When LiZn₂ScO₄ (I4̄) is calculated with evGW@r²SCAN, the calculated energy band gap is 5.71 eV.
When Zr₃Ru₂Pt (P4/mmm) (+1% biaxial strain in the (001) plane) is calculated with r²SCAN, the calculated energy band gap is 0.00 eV.
We ran LDA (VWN) on InSbSeTe₂ (R3m) (at 6 GPa) and found that its calculated energy band gap is 0.00 eV.
We ran DD-RSH-CAM on ordered Al₀.₂₅Ga₀.₇₅P (P3m1) and found that its calculated energy band gap is 2.21 eV.
We ran r²SCAN on Sc₃CrN₄ (P2/c) (remark: not the ground state) and found that its calculated energy band gap is 0.00 eV.
We ran HSE06 on Hf2Nb3MoN6 (Amm2) (-1% biaxial strain in the (001) plane) and found that its calculated energy band gap is 0.00 eV.
When AgF₂H (R3̄m) (+1% biaxial strain in the (0001) plane) is calculated with PBEsol, the calculated energy band gap is 1.40 eV.
When Sc3PtCu2 (P4/mmm) is calculated with r²SCAN, the calculated energy band gap is 0.00 eV.
When monoclinic barium bismuth oxide (C2/m) is calculated with HSE06, the calculated energy band gap is 0.89 eV.
We ran r²SCAN on ZrVW (Imma) (+2.4% uniaxial strain along [001], other dimensions held) and found that its calculated energy band gap is 0.00 eV.
We ran GW (G0W0@r²SCAN) on MgSnHfO₄ (Imma) and found that its calculated energy band gap is 2.75 eV.
We ran r²SCAN on AgCNSe (Pnnm) (+2.4% biaxial strain in the (010) plane) and found that its calculated energy band gap is 2.27 eV.
We ran HSE06 on AlBPSb (Pm) (-3% biaxial strain in the (001) plane) and found that its calculated energy band gap is 0.00 eV.
We ran DD-r²SCANH on C₁₀H₄O₂S₄ (P1̄) and found that its calculated energy band gap is 3.01 eV.
We ran HSE06 on Sr3Fe2PbO9 (P-3m1) and found that its calculated energy band gap is 0.00 eV.
We ran AM05 on Fe₂NiZnC (P4/mmm) (on the lattice of Fe2NiZnN) and found that its calculated energy band gap is 0.00 eV.
When Ti₂TaMoC₃ (P1̄) (P-1 order with 80% unlike pairs) is calculated with HSE12, the calculated energy band gap is 0.00 eV.
We ran B3PW91 on Y₂CuAgSe₄ (Pm) and found that its calculated energy band gap is 2.56 eV.
When yttrium oxytelluride (Y₂O₂Te) (I4/mmm) (+2% biaxial strain in the (110) plane) is calculated with HSE06, the calculated energy band gap is 1.61 eV.
When AgCu₇ (P2/m) is calculated with vdW-DF-C09, the calculated energy band gap is 0.00 eV.
We ran PBEsol+DMFT on LaMnPtGe₂ (I4̄m2) (-1% biaxial strain in the (001) plane) and found that its calculated energy band gap is 0.00 eV.
We ran HSE06 on Cu₄ZrS₄ (I4̄2m) and found that its calculated energy band gap is 2.83 eV.
We ran revTPSS on orthorhombic barium indium oxide (-1% biaxial strain in the (001) plane) and found that its calculated energy band gap is 1.07 eV. When Ba2In2O5 (Ima2) is measured, the optical gap is 2.94 eV (at an unstated temperature, by diffuse reflectance spectroscopy, on a polycrystal).
When Fe₅CoPd₄ (Cmmm) is calculated with r²SCAN, the calculated energy band gap is 0.00 eV.
When copper zinc tin sulphide (Cu₂ZnSnS₄) (Pmn2₁) (at 8 GPa) is calculated with HSE06, the calculated energy band gap is 1.64 eV.
We ran r²SCAN+rVV10 on Sc₆WO₁₂ (R3̄) (-2.4% biaxial strain in the (0001) plane) and found that its calculated energy band gap is 3.74 eV.
When Hf₂ReS₃Se₃ (Cm) (+1% biaxial strain in the (001) plane, other dimensions held) is calculated with rVV10, the calculated energy band gap is 0.00 eV.
When Mo₂Ga₂C (P6₃/mmc) (+0.8% uniaxial strain along [0001]) is calculated with WC, the calculated energy band gap is 0.00 eV. Experiment gives unstrained Mo2Ga2C (P63/mmc) a band gap of 0 eV (metallic, no gap).
When YRu₂Cd₃ (P6/mmm) is calculated with PBEsol+DMFT, the calculated energy band gap is 0.00 eV.
When TaNi₂Al₅ (I4/mmm) (at 6 GPa) is calculated with HISS+SOC, the calculated energy band gap is 0.00 eV.
We ran evGW@r²SCAN on Li2ZnGeS4 (Aem2) and found that its calculated energy band gap is 5.07 eV. In experiments on Li2ZnGeS4 (α, orthorhombic), the band gap is 4.07 eV.
When Pd₃Te₈ (R3̄) is calculated with mTASK, the calculated energy band gap is 0.00 eV.